Zr3S5Te [P31m] by PET-MAD-S 1.6+D3(BJ) (machine-learned potential) → G$_{Hill}$ 18.49 GPa, isotropic Young's modulus in the Voigt–Reuss–Hill (VRH) scheme 45.74 GPa, elastic stiffness coefficient c$_{11}$ 120.9 GPa, elastic stiffness coefficient c$_{12}$ 21.55 GPa, elastic stiffness coefficient c$_{13}$ 8.29 GPa, elastic stiffness coefficient c$_{33}$ 22.85 GPa
CaPdPtAu$_4$ [No. 119] by WC (remark: doubtful: it includes the strain energy of another functional's geometry) → E$_{mix}$ (ref. CaPd$_2$Au$_4$ and CaPt$_2$Au$_4$, both I4/mmm) -1.360 meV/atom
(11$\bar{2}$0)-oriented Sr$_2$PtNiO$_6$ surface [No. 148], film thickness 11.1 Å by hybrid DFT (HSE06) → calculated band gap 0.79 eV
Hf$_4$ZrS$_5$Se$_5$ [No. 156], Te dopant on a S site (Te$_{\mathrm{S}}$) (site 2 of 5), 1/15 substitution by r2SCAN+D3(BJ) → substitution energy 1.39 eV
Ga2Al4P3As3 [P3m1] by HSE12s → calculated maximum gap around the Fermi energy 1.945 eV, calculated HOMO-LUMO energy gap ΔE$_{HL}$ 1.945 eV
(110)-oriented ScHfZn$_2$ surface [No. 123], film thickness 4.6 Å by optB88-vdW → vacuum work function 3.16 eV
(100)-oriented LiVF$_4$ surface [No. 65], film thickness 9.6 Å by DFT (r2SCAN) → magnetic moment per atom 0.33 Bohr magnetons per atom
InAl$_5$As$_5$Sb [No. 8], neutral missing As atom (v$_{\mathrm{As}}$) (site 1 of 5), periodic cell with 36 atoms by r2SCAN+rVV10 → calculated maximum gap around the Fermi energy 0.258 eV, calculated HOMO-LUMO energy gap ΔE$_{HL}$ 0.000 eV
lutetium(III) telluride (Lu$_2$Te$_3$) [No. 148], (11$\bar{2}$0) surface plane, film thickness 3.7 Å by optB88-vdW (remark: doubtful: it includes the strain energy of another functional's geometry) → surface energy σ 0.74 J/m2
VW$_2$CN$_2$ [No. 187] by DFT (PBEsol) (remark: without LO-TO splitting) → highest phonon wavenumber at q = 0 (without LO–TO splitting) 728 cm^-1
(010)-oriented La$_2$ScInO$_6$ surface [No. 14], film thickness 5.7 Å by r2SCAN+D3(BJ)-ATM (remark: doubtful) → calculated min. direct gap 3.537 eV
digallium pentatelluride (Ga$_2$Te$_5$) [No. 87], Mg dopant on a Te site (Mg$_{\mathrm{Te}}$) (4-fold site), 1/40 substitution by DFT (r2SCAN) → calculated maximum gap around the Fermi energy 1.376 eV, calculated HOMO-LUMO energy gap ΔE$_{HL}$ 1.376 eV; vs measured: Ga2Te5 (I4/m): smallest direct gap 1.36 eV (film, optical absorption corrected for scattering)